Benchmark for BaAu2P4 (Fddd)

Volume. Calculations give 22.65 Å³/atom with r2SCAN+rVV10, 23.7 Å³/atom with PBE, 23.35 Å³/atom with HISS, 22.42 Å³/atom with N12, 23.4 Å³/atom with PET-MAD-S 1.6 (machine-learned potential), 23.41 Å³/atom with HSE06, 22.05 Å³/atom with PET-OMAD-S (machine-learned potential), 23.57 Å³/atom with MACE-MPA-0 (machine-learned potential), 23.31 Å³/atom with r2SCAN and 21.9 Å³/atom with PBEsol. In the lab it is 22.54 Å³/atom (293 K, diffraction).